Computed values

We ran GGA-PBE on NaP (sodium monophosphide) in P2₁/c and found that its average volume per atom is 21.2 Å^3/atom. As measured, NaP (P212121) has a volume of 21.60 Å³/atom (diffraction). We ran GGA-PBE on Ni₃P₄ in P2₁/c and found that its average volume per atom is 13.8 Å^3/atom. When TlAlBr₄ in Pnna is calculated with r2SCAN+rVV10, the average volume per atom is 32.9 Å^3/atom. We ran GGA-PBE on ThGeSi in Cmcm and found that its average volume per atom is 22.9 Å^3/atom.